NaRuO2 (space group Pnnm, #58) by MACE-MPA-0 (machine-learned potential) (remark: doubtful: it relaxed to a cell whose proportions differ from the given one's by over 8%) -> average volume per atom 12.1 Å³ per atom; vs measured: NaRuO2 (R-3m): volume 10.84 Å³/atom (diffraction)
Zr3PtRhPdAlIn2 (space group Pm, #6) by MS-B86bl -> theoretical band gap E_g 0.00 eV
ordered Si2.5Sn1.5C (space group Cm, #8), neutral Si-site vacancy (V_Si) (next to 3 C), 30 atoms per supercell by HSE06 -> density of states within about 0.4 eV of the Fermi energy 0.164 states/eV per atom
ordered BeZnS0.5Te1.5 (space group P-4m2, #115), neutral Te-site vacancy (V_Te) (next to 4 Zn), 32 atoms per supercell by r²SCAN (remark: doubtful: the cells may differ in a second way, such as a distortion that only some of them made, so their differences needn't come from the stated change) -> maximum displacement of a host atom from its unrelaxed position 0.863 angstrom
Ca2Cu3Ge(10-10) surface (space group P63/mmc, #194), 13.8 Å thick film by r²SCAN -> work function 2.63 eV
Ti2ZnAl3 (space group Cmmm) by GGA-PBEsol -> lowest Γ-point phonon frequency excluding acoustic modes (imaginary reported as negative) 150.5 cm⁻¹
HfCuSi2(100) surface (space group P4/nmm, #129), 9.1 Å thick film by r2SCAN+SOC -> density of states within about 0.2 eV of the Fermi energy 0.457 states/eV per atom
Hf2ZrTiN4 (space group P3m1), (11-20) surface, 4.6 Å film by r²SCAN -> work function 3.78 eV
SrUSe2O8 (space group P-1, #2), neutral O-site vacancy (V_O) (site 3 of 8), 24 atoms per supercell by HSE06 -> theoretical E_LUMO − E_HOMO 2.211 eV
Ti3Ni(001) surface (space group Cmcm, #63), 8.2 Å thick film by HSE06 -> density of states within about 0.2 eV of the Fermi energy 0.898 states/eV per atom
BaPtN (space group P42/mmc, #131), neutral Pt-site vacancy (V_Pt), relative to the pure elements, supercell of 24 atoms by r²SCAN -> E_form 2.67 eV
MgRhPdGa (space group F-43m), neutral Rh vacancy, 32-atom cell, from the pure elements by mBEEF (remark: doubtful: it includes the strain energy of another functional's geometry) -> E_form 1.22 eV
La6CN2 (space group P-1, #2) by GGA-PBEsol -> enthalpy of formation -0.68 eV per atom
zircon-type LuVO4 (space group I41/amd), Cd substituting for Lu, 1 in 8 by r2SCAN+D3(BJ)-ATM -> total magnetization of the cell 1 μ_B, maximum atom-resolved spin moment 0.068 μ_B
CaRuIrSi2(100) surface (space group I-4m2, #119), 4.1 Å thick film by r²SCAN -> work function 4.24 eV
ordered Hf0.5Zr0.5N(11-20) surface (space group P-6m2, #187), 7.9 Å thick film by r²SCAN -> density of states within about 0.2 eV of the Fermi energy 0.456 states/eV per atom
RhCu2In (space group P4/mmm), Ag substituting for Rh, 1 in 8 by r²SCAN -> cell length a 3.827 angstrom, lattice constant c 3.906 angstrom, mean distance between the dopant and its 12 nearest neighbours 2.764 angstrom, ΔV/V (per-atom volumes) 0.842 %
Ca3Pt4Si2(010) surface (space group C2/m, #12), 8.5 Å thick film by HSE06 (remark: doubtful: it includes the strain energy of another functional's geometry) -> surface energy σ 1.10 J/m²
ordered InSe0.5S0.5 (space group P3m1, #156), substitutional As on the Se site (As_Se) (site 2 of 3), substitution level 1/9 by SCAN+rVV10 -> theoretical width of the largest electronic gap close to E_F 0.263 eV, theoretical E_LUMO − E_HOMO 0.000 eV
In3P2As (space group Pm), neutral In-on-As antisite (site 2 of 2), 24-atom cell by HSE06 -> theoretical E_LUMO − E_HOMO 0.000 eV
BaAg2BiP (space group P4/nmm, #129), substitutional Au on the Ag site (Au_Ag) (4-fold site), substitution level 1/16 by GGA-PBEsol -> density of states within about 0.4 eV of the Fermi energy 0.258 states/eV per atom
Pb5STe4 (space group C2/m) by PET-MAD-S 1.6 (machine-learned potential) -> enthalpy of formation -0.54 eV per atom
TaTiNi10 (space group C2/m, #12) by GGA-PBEsol -> density of states within about 0.4 eV of the Fermi energy 1.022 states/eV per atom, isotropic shear modulus μ (Hill approximation) 97.48 GPa, modulus of elasticity (Hill average) 256.1 GPa, highest Gamma-point phonon wavenumber of the calculated cell 286.5 cm⁻¹, alloy formation enthalpy from the Cmmm parent compounds TaNi5 and TiNi5 -0.933 meV atom⁻¹, ν_H 0.313
CsLiTeCl6 (space group P312, #149), neutral interstitial Cl (Cl_i), 27 atoms per supercell by r²SCAN -> maximum displacement of a host atom from its unrelaxed position 0.339 angstrom